Computed values

## TiNiGe half-Heusler
r²SCAN+rVV10 results
net magnetization: 0.00 Bohr magnetons per atom

## monoclinic CaTi3O7 [P2_1/m]
r²SCAN results
net magnetization: 0.00 Bohr magnetons per atom

## rhombohedral ErPt6Ga3 [R-3c]
r²SCAN results
ΔEf: -0.89 eV atom⁻¹

## monoclinic CuCr2Cl6 [Cm]
r²SCAN results
mean atomic volume: 21.6 Å³/atom

## cubic KTcO3 [Pm-3m]
r²SCAN results
net magnetization: 0.00 Bohr magnetons per atom

## In3GaBi4 [P-43m], (100) surface
RPBE results
surface energy: 0.17 J/m^2

## CrZr31O15N33 [P1], neutral N vacancy, N-rich
r²SCAN results
E_f: 0.68 eV

## tetragonal BeCN2 [I-4m2]
r²SCAN results
G: 39 GPa
tensile modulus: 107 GPa

## tetragonal Ba4CuScHf2O9Se [P4/nmm]
r²SCAN results
mean atomic volume: 16.1 Å³/atom

## Cs4TaAsS3 [P1]
HSE06+D3 results
ΔEf: -1.18 eV atom⁻¹

## PbZn2O4 [Cmmm]
r²SCAN results
ΔEf: -1.32 eV atom⁻¹

## monoclinic GdIn6GaSe20 [P2_1]
HSE06 results
computed energy gap: 2.05 eV

## hexagonal Cs3Rb2AgP2 [P6_3/mmc]
r²SCAN results
net magnetization: 0.00 Bohr magnetons per atom

## hexagonal LiTi3O2 [P6_3/mmc]
r²SCAN results
remark: the magnetic order is undecided
net magnetization: 0.06 Bohr magnetons per atom

## wurtz-stannite Ag2CdGeS4
r²SCANh results
computed energy gap: 1.74 eV
lab value: Ag2CdGeS4 (Pna21): band gap = 2.32 eV (UV/vis/NIR diffuse reflectance)

## GeSi8 [F-43m]
HSE06 results
mean atomic volume: 20.4 Å³/atom

## triclinic LiZnI3 [P1], I-site Te
r²SCAN+rVV10, against HSE06's band edges results
dopant acceptor ionisation energy from the valence-band edge: 0.89 eV
depth of the defect's deepest level from the nearer band edge: 0.89 eV

## orthorhombic BaZnS2 [Pnma]
r²SCAN results
G: 27 GPa
tensile modulus: 70 GPa

## hexagonal WAlC2 (10-12) surface [P6_3/mmc]
r²SCAN results
electron work function: 4.43 eV

## monoclinic In6Se7 [P2_1/m]
r²SCAN+rVV10 results
G: 21 GPa
tensile modulus: 55 GPa

## hexagonal Be5TiN4 [P6_3/mmc]
r²SCAN results
ΔEf: -1.16 eV atom⁻¹

## orthorhombic Gd2Si2O7 [Pnma]
HSE06, on the structure from r²SCAN results
optical permittivity ε_opt: 3.07

## tetragonal BaSrCuScO3Se [P4/nmm]
HSE06+D3 results
net magnetization: 0.00 Bohr magnetons per atom

## rocksaline MgWN2, H interstitial defect
r²SCAN results
remark: may include the filling of a band
binding energy of a single interstitial H atom: -3.21 eV

## RbMo2O4 [C2/c]
r²SCAN results
Wulff-shape surface energy Σγ_hkl A_hkl/ΣA_hkl: 0.57 J/m^2
dominant facet family's share of the equilibrium crystal shape (ECS) area: 53 %
Wulff shape flatness: 2.68

## Zn2GeO4 [P4122]
r²SCAN+rVV10 results
energy separation to the next conduction band at the CBM: 2.98 eV
minimum splitting between the top two valence bands near the VBM: 0.00 eV
hole effective mass in the lightest direction: 1.46 m_0
splitting between the spin-up and spin-down valence band maxima: 0.00 eV
energy separation between the highest and second-highest valence bands at the VBM k-point: 0.01 eV

## orthorhombic K2CoO3 [Cmcm]
r²SCAN results
ΔEf: -1.47 eV atom⁻¹

## tetragonal Cs4Ca3I10 (001) surface [I4/mmm]
r²SCAN+rVV10 results
surface energy: 0.12 J/m^2

## orthorhombic NaZn5S5I [Pca2_1]
HSE06 results
computed energy gap: 3.57 eV

## orthorhombic Cu3VSe4 [Fmm2]
r²SCAN results
D_calc: 5.50 g/cm3
energy above the lowest-energy combination of other phases: 70 meV per atom
cohesive energy: 3.82 eV atom⁻¹

## tetragonal PtRuP8F24 [P-42m]
HSE06+D3 results
ΔEf: -2.37 eV atom⁻¹

## Cs3Ge13Si4 [Fd-3m]
r²SCAN results
bulk modulus K: 43 GPa